formula, space group, case, method, remark, result, experiment
CaNbV2N5, Cmcm, (130) surface, r2SCAN, -, work function 3.4 eV, -
Cs8VAs14O3F (011), P1, -, r²SCAN+rVV10, perhaps lowered by a distortion, surface energy 0.2 J/m², -
Ti2GeWN6, P-1, -, r2SCAN, the magnetic order is undecided, largest atomic moment 0.44 μB; magnetisation 0.02 T; size of the spin polarisation at Fermi level 9 %; lead of parallel spins over the best other order 3 meV per magnetic atom, -
hafnia, Pa-3, -, r2SCAN, -, volume 11 Å³ per atom, HfO2 (P21/c): volume = 11.53 Å³/atom (diffraction)
NiIn3O6, Ibca, -, r²SCAN+U, -, net magnetic moment 0.1 μB per atom, -
rubidium ferrite, Cc, -, r²SCAN+U, -, formation energy -1.8 eV per atom, -
In3NbS6, Imm2, -, r²SCAN+rVV10, -, density 4.63 g/cm³; energy above competing phases 29 meV/atom; cohesive energy 4.21 eV/atom, -
alpha-boron, R-3m, -, r2SCAN, -, volume 7 Å³ per atom, volume = 7.32 Å³/atom (diffraction)
CsCeCl3, Pnma, -, r²SCAN+U, -, largest atomic moment 1.53 μB; magnetisation 0.13 T; size of the spin polarisation at Fermi level 100 %; lead of parallel spins over the best other order 26 meV per magnetic atom, -
Zn3Fe2In4Te12, I-42m, -, HSE06, -, theoretical band gap 1.4 eV, -
In2HfGeTe6, P-3, -, r²SCAN+rVV10, -, formation energy -0.5 eV per atom, -
NiTiMoO6, Pbcn, -, r2SCAN, -, net magnetic moment 0.0 μB per atom, -
Ti7Ni4SiB12, Pmmm, -, r2SCAN, -, bulk modulus 238 GPa, -
Cu2Be2O5, P2221, -, r2SCAN, -, volume 9 Å³ per atom, -
vanadium(V) oxide, P321, -, r²SCAN+rVV10, -, theoretical band gap 2.3 eV, V2O5 (Pmmn): band gap = 2.35 eV
AlMo4N8, P-1, spin-unpolarized, r2SCAN, -, volume 20 Å³ per atom, -